Simulation summary

Ba8ScRh7F40 (space group P-1) by r²SCAN => magnetic moment 0.00 μB per atom
BaPbF6 (space group R-3m) by r²SCAN => volume 15.8 Å³ per atom; vs measured: volume = 15.08 Å³/atom (diffraction)
Co4RuAl (101) (space group C2/m) by r²SCAN => work function 4.79 eV
C15b HfNi5 by r²SCAN => density 10.81 g/cm³, energy above competing phases 19 meV/atom, cohesive energy 5.25 eV/atom, states at Fermi level 0.71 per eV per atom